DFT results

GGA-PBE gives K4MgSb2 (R-3m) a volume of 46 Å³/atom.

r2SCAN+rVV10 gives TlPdBr3 (Cmcm) a volume of 27 Å³/atom.

r2SCANh gives LuBO3 (P2_1/m) a volume of 11 Å³/atom. As measured, LuBO3 (R-3c) has a volume of 11.31 Å³/atom (diffraction).

r²SCAN predicts that HfMnSb (Pnma) has a volume of 19 Å³/atom.

rev-vdW-DF2 predicts that half-Heusler HfIrSb has a volume of 21 Å³/atom.

HSE06+D3 gives BiTeCl (P6_3mc) a volume of 31 Å³/atom.

r2SCAN+U gives RbK2CrF6 (Fm-3m) a volume of 18 Å³/atom.

r2SCAN+U+rVV10 predicts that FeBr2·2H2O (Cm) has a volume of 15 Å³/atom.

r2SCAN+U gives Rh2UO6 (P-31m) a volume of 12 Å³/atom.

r2SCAN+D4 gives CuBr2 (P2_1/c) a volume of 24 Å³/atom. Experiment gives CuBr2 (C2/m) a volume of 25.58 Å³/atom (293 K, diffraction).

r²SCAN gives MgBe2Se3 (Cmc2_1) a volume of 20 Å³/atom.

r2SCAN+rVV10 gives BaPbBr4 (P-1) a volume of 35 Å³/atom.

GGA-PBE gives spinel Er2MgSe4 a volume of 28 Å³/atom.

r²SCAN predicts that SrSi (P21/c) has a volume of 28 Å³/atom. When SrSi (Cmcm) is measured, the volume is 27.64 Å³/atom (diffraction).

GGA-PBE gives BaLaDyMgSeS4 (Cmc21) a volume of 25 Å³/atom.

r²SCAN gives CaZrTiO5 (Pmn2_1) a volume of 13 Å³/atom.

r2SCAN+U predicts that Mn15AlO24 (R-3) has a volume of 10 Å³/atom.

r2SCAN+rVV10 predicts that Mg3SbAs (P21/m) has a volume of 23 Å³/atom.

r2SCAN+rVV10 gives VMnFe2Sb2 (P-4m2) a volume of 17 Å³/atom.

r2SCAN+rVV10 predicts that ZnSeO3 (R-3) has a volume of 13 Å³/atom. Experimentally, ZnSeO3 (Pbca) has a volume of 13.40 Å³/atom (diffraction).

r²SCAN predicts that perovskite KUO3 has a volume of 16 Å³/atom.

r2SCAN+rVV10 gives Pb2GaO3Br (P3) a volume of 22 Å³/atom.

r²SCAN gives CdCrO3(SO4) (P-1) a volume of 15 Å³/atom.

r²SCAN predicts that Li3Mn2P2F (I4mm) has a volume of 14 Å³/atom.

GGA-PBE gives BiBr3 (P2_13) a volume of 40 Å³/atom. As measured, BiBr3 (C2/m) has a volume of 36.37 Å³/atom (diffraction).

r2SCAN+U gives CaMnTi2O6 (P4_2mc) a volume of 11 Å³/atom.

r2SCAN+U predicts that Ni2Co2O5 (C2/m) has a volume of 10 Å³/atom.

r2SCAN+rVV10 predicts that MgI2 (R-3m) has a volume of 34 Å³/atom. As measured, MgI2 (P-3m1) has a volume of 34.18 Å³/atom (150 K, diffraction).

r²SCAN predicts that Li2FeH7 (Fmm2) has a volume of 7 Å³/atom.

r²SCAN gives PdSc2O2S2 (C2/m) a volume of 15 Å³/atom.

r2SCANh gives MgZn2Be2Se5 (C2) a volume of 21 Å³/atom.

r²SCAN predicts that YbPO4 (Cmcm) has a volume of 13 Å³/atom. In the lab, YbPO4 (I41/amd) shows a volume of 11.52 Å³/atom (diffraction).